r²SCAN predicts that Gd3Y5O12 (space group #1) has a net spin moment of 0.3 μ_B/atom.
r²SCAN gives W3MnB4 (space group #25) a G of 208 GPa, a Young's modulus of 512 GPa, a negative ratio of transverse to axial strain of 0.23, a mass per unit volume of 13.6 g/cm3, a B of 317 GPa and a universal anisotropy index A^U of 0.11.
r²SCAN predicts that TbMo6Se8 (space group #148) has a free-carrier plasma energy without interband screening of 1.25 eV, a lowest unscreened intraband plasma energy over electric-field directions of 0.83 eV, a lowest plasmon energy of 21.11 eV, an absorptance averaged over the solar spectrum in the opaque limit of 60 %, a visible light transmission (VLT) through a 10 nm film of 28 % and a spectral extent of optical hyperbolicity of 0.00 eV.
r²SCAN predicts that Y5IrSe4 (space group #139) has a plasma energy ħω_p of 3.37 eV, a vF,rms of 5.15 ×10⁵ m/s, a product of electrical resistivity ρ and carrier mean free path λ of 24.9 ×10⁻¹⁶ Ω m², a minimum plasma energy ħω_p of 1.32 eV, an ωp,max of 4.02 eV and a best-axis ρλ of 18.0 ×10⁻¹⁶ Ω m².
r²SCAN predicts that Ba2InZrO6 (space group Fm-3m) has a small-sphere absorption in water over the 400–700 nm range of 1.0 μm²/μm³ and a small-sphere absorption in water over the 700–1350 nm range of 20 μm²/μm³.
r²SCAN predicts that Sr2Ir4InSn3 (space group #115) has an electric field gradient (EFG) Vzz at strontium nuclei of 2.06 ×10²¹ V/m², an electric field gradient asymmetry η at the strontium nucleus of 0.08, a magnitude of the Sr quadrupole coupling constant of 15.2 MHz, a position of the highest-frequency peak in the strontium NQR spectrum of 2.54 MHz, an electric field gradient (EFG) Vzz at indium nuclei of -2.08 ×10²¹ V/m² and an electric field gradient asymmetry η at the indium nucleus of 0.00.
r2SCAN+rVV10 gives C13H14BrNO (space group #4) an electric field gradient (EFG) Vzz at oxygen nuclei of -13.8 ×10²¹ V/m², an electric field gradient asymmetry η at the oxygen nucleus of 0.25, a magnitude of the O quadrupole coupling constant of 8.54 MHz, a position of the highest-frequency peak in the oxygen NQR spectrum of 2.53 MHz, an electric field gradient (EFG) Vzz at nitrogen nuclei of -7.69 ×10²¹ V/m² and an electric field gradient asymmetry η at the nitrogen nucleus of 0.13.
r²SCAN gives HfAu2Zn8 (space group Immm) a mean atomic volume of 16 Å^3/atom.
r2SCAN+rVV10 predicts that Rb3KAu2As2 (space group #6) has a C46 of 5.6 GPa.
HSE06 predicts that TiTe5 (space group Cmcm) has a calculated band-gap energy (incl. SOC) of 0.00 eV.
r2SCAN+U gives Ca3Mn2SbO9 (space group #2) a saturation magnetization of 0.48 T and a P(EF) of 100 %.
r2SCAN+U gives MnInWO6 (space group #102) a W–O nearest-neighbor distance of 1.85 Å, a Mn–O nearest-neighbor distance of 1.95 Å and an In–O nearest-neighbor distance of 2.12 Å.
r²SCAN gives La5B2O2N4 (space group #12) a compression modulus of 136 GPa.
r²SCAN predicts that BaCa2Zn2Sn2 (space group R-3m) has a mean atomic volume of 28 Å^3/atom.
r²SCAN gives La2MgGe3 (space group #62) a Ge–Ge nearest-neighbor distance of 2.52 Å, a Mg–Ge nearest-neighbor distance of 2.69 Å and a La–Ge nearest-neighbor distance of 3.09 Å.
r2SCAN+rVV10 gives SrSn4Se6 (space group #1) a conduction-band density-of-states effective mass of 0.57 m_0, an effective density of states for electrons at T = 300 K of 1.1e+19 per cm³, an energy separation between the two lowest conduction bands of 0.72 eV, an effective hole mass of 0.48 m_0, a valence-band density-of-states effective mass of 0.55 m_0 and a 300 K effective density of valence-band states NV of 1e+19 per cm³.
r2SCAN+rVV10 predicts that C14H30N8O4Pt (space group #2) has a band-gap shift per unit pressure of -52.6 meV/GPa, a calculated volumetric deformation potential of the energy gap of 0.90 eV, a calculated direct band gap deformation potential ∂Eg,dir/∂ln V of 1.20 eV and a B of 17.0 GPa.
r²SCAN predicts that K2NaAlO3 (space group #67) has a ΔEf of -2.2 eV atom⁻¹.
r2SCAN+rVV10 gives C7H11NO5 (space group #2) a band-gap shift per unit pressure of -102 meV/GPa, a calculated volumetric deformation potential of the energy gap of 1.78 eV, a calculated direct band gap deformation potential ∂Eg,dir/∂ln V of 1.85 eV and a B of 17.4 GPa.
HSE06 gives RbK(NH2)2 (space group Pm) a calculated lowest direct bandgap of 3.52 eV and a calculated band-gap energy (incl. SOC) of 3.49 eV.
r2SCAN+rVV10 gives Tl7Sb2 (space group Im-3m) a Fermi-level DOS including spin-orbit effects of 0.38 per eV per atom.
r2SCAN+rVV10 predicts that VRuBi (space group #129) has a ΔEf of -0.1 eV atom⁻¹.
r2SCAN+rVV10 predicts that Cd4SiSe6 (space group #9) has a hole effective mass at 4 degrees from the crystallographic a direction of 0.76 m_0, a hole effective mass along the b axis of 1.1 m_0 and a hole effective mass at 4 degrees from the direction perpendicular to the ab plane of 2.6 m_0.
r²SCAN predicts that ZrNbNi2Ge4 (space group #99) has an electric field gradient (EFG) Vzz at zirconium nuclei of -1.34 ×10²¹ V/m², an electric field gradient asymmetry η at the zirconium nucleus of 0.00, a magnitude of the Zr quadrupole coupling constant of 5.71 MHz, a position of the highest-frequency peak in the zirconium NQR spectrum of 1.71 MHz, an electric field gradient (EFG) Vzz at niobium nuclei of -4.61 ×10²¹ V/m² and an electric field gradient asymmetry η at the niobium nucleus of 0.00.
r2SCAN shifted to the HSE06 gap gives defect chalcopyrite CdGa2S4 (space group I-4) a RI (long-wavelength limit) of 2.31, a high-frequency dielectric constant of 5.33, a real refractive index (589 nm) of 2.41, a birefringence in the long-wavelength limit of 0.018, a birefringence value (Δn) at λ = 589 nm of 0.016 and an Abbe's number of 16. Experimentally, CdGa2S4 (I-4) has a refractive index of 2.3 (in the basal plane) and an electronic permittivity of 6.2 (along c, 300 K).
r²SCAN predicts that ζ-dimanganese nitride has a 3d orbital population per Mn atom (occupied states) of 5.5, a centroid of the occupied Mn 3d PDOS (EF = 0) of -3.19 eV, a 2p orbital population per N atom (occupied states) of 4.4 and a centroid of the occupied N 2p PDOS (EF = 0) of -5.83 eV.
r2SCAN+U predicts that CsGdMnO3 (space group #63) has a ΔEf of -2.5 eV atom⁻¹.
r²SCAN predicts that Sc2InAl2 (space group #65) has a reflectance (λ = 450 nm) of 48 %, a reflectance (λ = 550 nm) of 52 %, a reflectance (λ = 633 nm) of 53 % and a reflectance (λ = 650 nm) of 54 %.
r2SCAN+U gives Sr4ScMoO8 (space group #10) a me* of 0.93 m_0.
r²SCAN gives ZrTiAgAu (space group #99) a net spin moment of 0.0 μ_B/atom.
r²SCAN gives MgIrAl5 (space group P4/mmm) an electronic density of states at the Fermi level N(EF) of 0.29 per eV per atom.
r²SCAN predicts that Ba2Zn6In (space group P-3m1) has a CIE 1976 lightness of 84, a color coordinate a* of 4, a CIE b* of 0.00 and a CIELAB chroma C* of 4.